{"formula": "α-Si3N4", "sg": "P31c", "case": "C substituting for N (site 1 of 4), 1 in 16", "observed": "undoped Si3N4 (P31c): optical gap 5.6 eV (powder, diffuse reflectance edge)", "xc": "PBE0@PBE", "calculated widest gap near the Fermi level [eV]": 3.445, "calculated gap between filled and empty levels [eV]": 3.064, "net spin moment of the cell [μB]": 1, "largest spin moment on one atom [μB]": 0.229}
{"formula": "InGaN2", "sg": "P-4m2, #115", "case": "point defect Pb_In, under -0.5% of biaxial strain in the (001) plane (on the ordered crystal's own axes), 1 in 8", "observed": "In0.5Ga0.5N (alloy, wurtzite, P63mc): band gap 1.75 eV (film, 295 K, optical absorption)", "xc": "r²SCAN+rVV10", "remark": "doubtful", "calculated widest gap near the Fermi level [eV]": 0.656}
{"formula": "InGaSSe", "case": "Zn substituting for Ga in a sheet, 1 in 9", "xc": "HSE", "calculated widest gap near the Fermi level [eV]": 1.155, "calculated gap between filled and empty levels [eV]": 0.932, "net spin moment of the cell [μB]": 1, "largest spin moment on one atom [μB]": 0.203}
{"formula": "CdI2", "case": "point defect Ga_Cd in a sheet, 1 in 12", "xc": "HSE", "calculated widest gap near the Fermi level [eV]": 1.329, "calculated gap between filled and empty levels [eV]": 0.807, "net spin moment of the cell [μB]": 1, "largest spin moment on one atom [μB]": 0.333}
{"formula": "Sn3Si3N8", "sg": "P-6, #174", "xc": "PBEsol0", "calculated widest gap near the Fermi level [eV]": 3.492, "calculated gap between filled and empty levels [eV]": 3.492}
{"formula": "defect chalcopyrite ZnGa2Te4", "sg": "I-4, #82", "case": "neutral point defect V_Ga (site 2 of 2), 35-atom cell", "observed": "undoped ZnGa2Te4 (defect chalcopyrite, I-4): band gap 1.35 eV (298 K, structure uncertain)", "xc": "PBE0@PBE", "calculated widest gap near the Fermi level [eV]": 1.417, "calculated gap between filled and empty levels [eV]": 1.417, "net spin moment of the cell [μB]": 1, "largest spin moment on one atom [μB]": 0.193}
{"formula": "GaAl4P2Sb3", "sg": "Cm, #8", "xc": "PBE+D3", "calculated widest gap near the Fermi level [eV]": 0.306, "calculated gap between filled and empty levels [eV]": 0.306}
{"formula": "SnSi2C3", "sg": "I-4m2, #119", "case": "neutral point defect C_i, 30-atom cell", "xc": "PBE+D3(BJ)", "remark": "doubtful: the moment doesn't fit the electron count, so bands are partly filled on this k-mesh", "calculated widest gap near the Fermi level [eV]": 0.468, "calculated gap between filled and empty levels [eV]": 0.000}
{"formula": "SiGe", "sg": "P1, #1", "observed": "Si0.5Ge0.5 (alloy, amorphous): optical gap 1.43 eV (film, hydrogenated a-Si,Ge:H, about 50 at.% Ge, magnetron sputtered, Tauc plot)", "xc": "PBE0", "calculated widest gap near the Fermi level [eV]": 1.917, "calculated gap between filled and empty levels [eV]": 1.917}
{"formula": "ilmenite CdTiO3", "sg": "R-3", "case": "N substituting for O, 16.7% N", "observed": "CdTiO3 (R-3): band gap 4.0 eV (film, 151.04 nm, UV-Vis transmission)", "xc": "r²SCAN", "calculated widest gap near the Fermi level [eV]": 1.794, "calculated gap between filled and empty levels [eV]": 0.967}
{"formula": "InGa3Al2N6", "sg": "P3m1, #156", "case": "neutral point defect In_N (site 1 of 6), 36-atom cell", "xc": "GGA-PBEsol", "calculated widest gap near the Fermi level [eV]": 0.979, "calculated gap between filled and empty levels [eV]": 0.000}
{"formula": "MoS2", "case": "point defect As_S in a sheet, 1 in 24", "xc": "GGA-PBEsol", "calculated widest gap near the Fermi level [eV]": 1.731, "calculated gap between filled and empty levels [eV]": 0.000}
{"formula": "MgIn2Se4", "sg": "R-3m, #166", "xc": "rev-vdW-DF2", "calculated widest gap near the Fermi level [eV]": 0.267, "calculated gap between filled and empty levels [eV]": 0.267}
{"formula": "CuPt-ordered InAlP2", "sg": "R3m", "observed": "Al0.5In0.5P (alloy, F-43m): smallest direct gap 2.69 eV (film, 5 K)", "xc": "r²SCAN", "calculated widest gap near the Fermi level [eV]": 1.684, "calculated gap between filled and empty levels [eV]": 1.684}
{"formula": "Pb2ZrTiO6", "sg": "Pm, #6", "case": "neutral point defect V_O (next to 2 Zr), 30-atom cell", "xc": "B3LYP", "calculated widest gap near the Fermi level [eV]": 1.776, "calculated gap between filled and empty levels [eV]": 1.768}
{"formula": "Al3PSb2", "sg": "I-4m2, #119", "case": "point defect Se_P, 1 in 5", "xc": "PBEsol0", "remark": "doubtful: the moment doesn't fit the electron count, so bands are partly filled on this k-mesh", "calculated widest gap near the Fermi level [eV]": 1.317, "calculated gap between filled and empty levels [eV]": 0.000, "net spin moment of the cell [μB]": 0.748, "largest spin moment on one atom [μB]": 0.022}